compound	space group	system	theory	V/N [A^3/atom]	experimental value
rhombohedral Be4SiGe	R-3m	-	DFT (LDA)	12.0	-
Li2PbF6	P-31m	-	DFT-r2SCAN	11.2	-
CsBa2F5	I4/mmm	-	r2SCAN+rVV10+SOC	21.0	-
tetragonal intermetallic LaAuGa6	P4/mmm	-	SOGGA11	20.4	-
tetragonal Ag2CdGeSe4	I-4	-	DFT-PBEsol	25.7	-
cubic intermetallic Ag2CuIn	F-43m	-	PET-MAD-S 1.6 (machine-learned potential)	16.9	-
CuAlSiSe4	I-4	-	HSE12	22.9	-
tetragonal tin silicide SnSi7	I-42m	-	MACE-MPA-0 (machine-learned potential)	22.2	-
orthorhombic ZnSnAsSb	I212121	-	PET-OMAD-S (machine-learned potential)	27.9	-
rhombohedral cadmium lead telluride CdPbTe2	R-3m	-	DFT-r2SCAN	31.4	-
tetragonal hafnium oxide HfO2	P42/nmc	-2.4% (100) biaxial strain	DFT-HSE06	10.5	unstrained HfO2 (P21/c): volume = 11.53 Å³/atom (diffraction)
rhombohedral cadmium zinc sulfide Cd3Zn4S7	R3m	-	r2SCAN+rVV10	21.7	-